First-principles data

In2GaAl3N6 (P3m1)
functional: DFT (PBEsol)
wavenumber of the lowest-lying optical phonon at the Brillouin zone centre (negative if imaginary): 58.45 cm-1

orthorhombic SrCuO2, +1.2% shear deformation between [010] and [001]
functional: DFT (PBEsol)
wavenumber of the lowest-lying optical phonon at the Brillouin zone centre (negative if imaginary): 83.00 cm-1

half-Heusler LiAlSn
functional: DFT-LDA
wavenumber of the lowest-lying optical phonon at the Brillouin zone centre (negative if imaginary): 265.1 cm-1

Cd3S2Se (Immm, no. 71)
functional: DFT (PBEsol)
electronic DOS in a window of about ±0.2 eV centered on the Fermi energy: 0.177 states/eV per atom

Na2In3Br2Cl3 (Cm, no. 8)
functional: r2SCAN+SOC
remark: doubtful
hole effective mass (harmonic mean over directions): 1.579 m_e

PtAg3 (Pm-3m, no. 221)
functional: EAM (force field)
remark: without LO-TO splitting
highest Γ-point phonon frequency: 193 cm-1

Mg4STe3 (R3m)
functional: DFT-LDA
computed bandgap: 1.64 eV

CsSnH (Ama2, no. 40)
functional: PET-OMAD-S (machine-learned potential)
isotropic shear modulus μ (Hill approximation): 6.32 GPa
Young's modulus (Voigt–Reuss–Hill average): 15.88 GPa
ν_H: 0.256
aggregate compressional wave velocity V_P: 2.111 km s⁻¹
aggregate shear-wave velocity V_S: 1.208 km s⁻¹
Debye temperature from elastic wave velocities: 125.5 K

ordered Ba0.75Ca0.25Se (Cmmm, no. 65)
functional: DFT (PBEsol)
Debye temperature from elastic wave velocities: 230.6 K

Zr4AgAu3Zn4 (Imm2, no. 44)
functional: SevenNet-0 (machine-learned potential)
aggregate shear-wave velocity V_S: 1.490 km s⁻¹
Debye temperature from elastic wave velocities: 190.4 K

RhIn (P6_3/mmc, no. 194)
functional: HSE06 hybrid DFT
mean atomic volume: 18.8 Å³ per atom
experiment: RhIn (Pm-3m): volume 16.32 Å³/atom (diffraction)

weberite-type La3TaO7, ε = -3% along [010], all other strain components zero
functional: r2SCAN meta-GGA
total (electronic + ionic) dielectric constant: 38.2

SrSnSe2 (R-3m, no. 166)
functional: HSE06 hybrid DFT
computed direct band gap: 1.589 eV

BiGaF6 (R-3, no. 148)
functional: DFT (PBEsol)
remark: without LO-TO splitting
highest Γ-point phonon frequency: 573 cm-1

TiSi (P4/mmm, no. 123), lattice parameters set to TiAl values
functional: DFT-LDA
remark: doubtful
mean magnitude of the group velocity on the Fermi surface: 4.229 10⁵ m/s

SnPbSi (Imm2), on the lattice of SnGeSi
functional: DFT (PBEsol)
remark: without LO-TO splitting
highest Γ-point phonon frequency: 502 cm-1

Ba2YZrO6 (C2/m, no. 12), (001) biaxial strain, ε = -2.4%
functional: MACE-MPA-0 (machine-learned potential)
strain energy E_s: 9.526 meV per atom
average of the two in-plane principal stresses (tension taken as positive): -3.952 GPa

CsRbSrCaAs2 (Pmm2)
functional: rev-vdW-DF2
computed bandgap: 0.90 eV

Mg3AlGaO6 (R3m, no. 160)
functional: r2SCAN50+SOC
computed direct band gap: 8.233 eV

CdPbP2 (I-42d), on the lattice of CdGeP2
functional: HISS
computed direct band gap: 1.068 eV

Ba2Mg4Se5S (C2)
functional: r2SCAN meta-GGA
hole effective mass (harmonic mean over directions): 0.453 m_e
ω_max(Γ) of the simulation cell: 299.2 cm-1
ΔH_mix relative to BaMg2S3 (Immm) and BaMg2Se3 (Immm): 0.526 meV per atom

La2YFeRu2Si6 (C2, no. 5)
functional: DFT (PBEsol)
B_0: 130 GPa

MoO3-II (P2_1/m, no. 11), uniaxial strain ∥ [001]: +0.75%
functional: rVV10
wavenumber of the lowest-lying optical phonon at the Brillouin zone centre (negative if imaginary): 90.66 cm-1

Cs2SCl6 (Fm-3m, no. 225)
functional: r2SCAN meta-GGA
ΔH_f: -1.23 eV per atom

LuNbN2 (P6_3/mmc, no. 194)
functional: PET-MAD-S 1.6 (machine-learned potential)
remark: without LO-TO splitting
highest Γ-point phonon frequency: 654 cm-1

H4GeNCl3 (R3, no. 146), at 2 gigapascals
functional: HSE06+D3
computed bandgap: 1.80 eV

Ti8PbGe3 (Imm2, no. 44)
functional: MACE-MPA-0 (machine-learned potential)
aggregate shear-wave velocity V_S: 3.072 km s⁻¹
Debye temperature from elastic wave velocities: 401.1 K

Sr2Zn3 (P-3m1, no. 164)
functional: r2SCAN meta-GGA
length of lattice vector a: 4.333 Å
lattice parameter c: 9.140 Å
calculated density: 4.149 g/cm3
mean NN distance: 2.832 Å

LaMnPb (P4/nmm, no. 129)
functional: DFT-LDA
remark: not the ground state
electronic DOS in a window of about ±0.2 eV centered on the Fermi energy: 1.093 states/eV per atom
spin polarisation of the electronic states near the Fermi level: -36.74 %
highest spin moment of any atom: 3.315 Bohr magnetons

AlRhF6 (R-3, no. 148), uniaxial strain ∥ [1-100]: -1.5%
functional: DFT-LDA
computed direct band gap: 1.698 eV

RuRh3 (Pm-3m, no. 221)
functional: PET-OMAD-S (machine-learned potential)
aggregate shear-wave velocity V_S: 3.849 km s⁻¹
Debye temperature from elastic wave velocities: 534.1 K
experiment: Rh0.75Ru0.25 (alloy, Fm-3m): Debye temperature 396.9 K (calorimetric, from 1.4 to 4.2 K data, low-temperature specific heat)

CdAl2O4 (Pnma, no. 62)
functional: DFT (PBEsol)
computed bandgap: 2.69 eV